Simulation summary

anatase-type ZrO$_{2}$, (110) surface plane, d$_{slab}$ = 5.6 Å / DFT-PBEsol / theoretical minimum direct band gap 3.924 eV; vs lab value: bulk ZrO2 (monoclinic, P21/c): smallest direct gap 5.3 eV (electron energy loss spectroscopy)
mercury telluride (HgTe) (No. 216), (110) surface plane, d$_{slab}$ = 6.9 Å / HSEsol / theoretical minimum direct band gap 1.377 eV; vs lab value: bulk HgTe (F-43m): band gap 0.0 eV (300 K)
AlInAsSb (No. 156), (11$\bar{2}$0) surface plane, d$_{slab}$ = 8.6 Å / DFT-PBEsol / theoretical minimum direct band gap 1.170 eV
Na$_{2}$CsBO$_{3}$ (No. 59), (100) surface plane, d$_{slab}$ = 14.7 Å / DFT-PBE / theoretical minimum direct band gap 2.133 eV
intermetallic MgLiBi (No. 216), (110) surface plane, d$_{slab}$ = 9.2 Å / DFT-PBEsol (remark: doubtful: the cells may differ in a second way, such as a distortion that only some of them made, so their differences needn't come from the stated change) / theoretical minimum direct band gap 0.770 eV; vs lab value: bulk MgLiBi (antifluorite type, F-43m): band gap 0.4 eV
Ga$_{3}$PAsSb (No. 44), (100) surface plane, d$_{slab}$ = 8.2 Å / HSE06@PBE / theoretical minimum direct band gap 1.251 eV
ordered Mg$_{0.5}$Zn$_{0.5}$O (No. 12), (010) surface plane, d$_{slab}$ = 4.5 Å / DFT-PBE (remark: doubtful: the gap is so narrow that the bands may be crossed or inverted) / theoretical minimum direct band gap 0.153 eV; vs lab value: Mg0.5Zn0.5O (alloy, P63mc): band gap 4.5 eV (film)
4H-Ge, (0001) surface plane, film thickness: 6.6 Å, termination: H / DFT-r2SCAN / theoretical minimum direct band gap 1.021 eV